Calculated properties

| Formula | Space group | System | Theory | Result | measured |
|---|---|---|---|---|---|
| TiTe3 | P63/mcm | - | rev-vdW-DF2 | volume 28.4 Å³ per atom | - |
| LiSc2Po2Te2 | P-3m1, trigonal | - | r2SCAN+rVV10 | net magnetic moment 0.00 μB per atom | - |
| LiMgTa4O12 | I4_1md, tetragonal | - | r2SCAN meta-GGA | density 7.60 g/cm³; energy above competing phases 83 meV/atom; cohesive energy 6.76 eV/atom; states at Fermi level 0.26 per eV per atom | - |
| AcPt2Pb | Imma, orthorhombic | - | r2SCAN+rVV10 | formation energy -0.79 eV per atom | - |
| YPt2Si | Pnma | - | r2SCAN meta-GGA | net magnetic moment 0.00 μB per atom | - |
| ZrTi2Ga | Cmcm, orthorhombic | - | r2SCAN meta-GGA | volume 18.4 Å³ per atom | - |
| AcPt2Ga3 | Cmcm, orthorhombic | - | r2SCAN meta-GGA | formation energy -0.84 eV per atom | - |
| MnV2O7 | P312 | - | r2SCAN+U | largest atomic moment 2.58 μB; magnetisation 0.00 T; lead of parallel spins over the best other order -0.5 meV per magnetic atom | - |
| BaRu2Sb2 | I4/mmm, tetragonal | treated as non-magnetic | r2SCAN meta-GGA | formation energy -0.53 eV per atom | - |
| potassium germanium chloride | Pna2_1, orthorhombic | substitutional S on the Cl site (SCl) | the study of a defect (r2SCAN+rVV10, against HSE06's band edges, with one trapped carrier's self-interaction removed) | defect's formation energy in mid-gap, under the growth that favours it -0.05 eV | - |
| Si: the Si(001) surface with 1 Al and 3 H added, structure 6728a0 | - | - | r2SCAN meta-GGA | energy from the start -0.23 eV | - |
| (210)-oriented Co2MnGe surface | Fm-3m, cubic | - | RPBE | adsorption energy of C by RPBE 0.66 eV | - |
| 2H-lead iodide | - | - | a fit to the RPA's screening (on r2SCAN's bands) | inverse range of the screening 1.11 Å⁻¹ | - |
| CrB-type HfAl | - | - | r2SCAN meta-GGA | density 9.09 g/cm³; energy above competing phases 20 meV/atom; cohesive energy 5.43 eV/atom; states at Fermi level 0.51 per eV per atom | density = 9.042 g/cm³ (X-ray) |
| Li2PdCl6 | C2/m | (001) surface | HSE06, with the vacuum from r2SCAN+rVV10 | ionisation energy by HSE06 8.76 eV; electron affinity by HSE06 at the most stable face 6.04 eV | - |
| PdS6Cl2 | Cmce, orthorhombic | - | vdW-DF3-opt2 | volume 22.7 Å³ per atom | - |
| GdSBr | Pmmn, orthorhombic | - | r2SCAN meta-GGA | magnetisation μ0M in r2SCAN 0.00 T | - |
| NaLuO2 | R-3m | - | r2SCAN meta-GGA | binding energy of a hydrogen-like donor 45.35 meV; orbital radius of a hydrogen-like donor 12.2 Å; static permittivity that screens a point charge 12.9 | - |
| (103)-oriented AcPt2Si2 surface | I4/mmm, tetragonal | - | r2SCAN meta-GGA | surface energy 1.25 J/m² | - |
| Ge2TeS3 | C2 | - | HSE06 hybrid DFT | calculated least direct gap 2.55 eV | - |
| Pt2TlSb | P-6m2 | - | r2SCAN+rVV10 | volume 20.7 Å³ per atom | - |
| zinc-blende beryllium sulfide | F-43m, cubic | - | r2SCAN+rVV10 | formation energy -1.24 eV per atom | formation enthalpy = -233 kJ/mol (298 K, thermochemical tables) |
| LiCrGeO4 | P2/m, monoclinic | - | r2SCAN+U | largest atomic moment 2.40 μB; magnetisation 0.00 T; lead of parallel spins over the best other order -52 meV per magnetic atom | - |
| ZnBeS2 | I-42d, tetragonal | substitutional P on the S site (PS) | r2SCAN+rVV10, against HSE06's band edges | dopant's acceptor level above the valence-band top 1.34 eV; defect's deepest level, from the nearer band edge 1.34 eV | - |
| Ti3Pt | Pm-3n | (111) surface | r2SCAN+rVV10 | surface energy 2.48 J/m² | - |
| Ag–0.14% Cu with a grain size of 40 nm and Σ5(310) grain boundaries | - | - | PBE saddles and defect formation energies, linear in coverage | activation energy of silver at the annealed coverage 0.365 eV | - |
| Mn2Cu3Si | P6_3/mmc, hexagonal | - | r2SCAN meta-GGA | formation energy -0.19 eV per atom | - |
| scheelite-type thallium pertechnetate | - | - | r2SCAN meta-GGA | net magnetic moment 0.00 μB per atom | - |
| AlSbO3 | R-3, rhombohedral | - | HSE06+D3 | calculated band gap 3.68 eV | - |
| AlN: AlN with 2 O added and 3 N removed, in charge state +2, structure 3e6a74 | - | - | PBEsol | energy from the start -0.29 eV | - |
| ellisite (Tl3AsS3) | - | - | r2SCAN meta-GGA | formation energy -0.40 eV per atom | - |
| KHf3Sb2 | P4/mmm | - | r2SCAN+rVV10 | formation energy -0.54 eV per atom | - |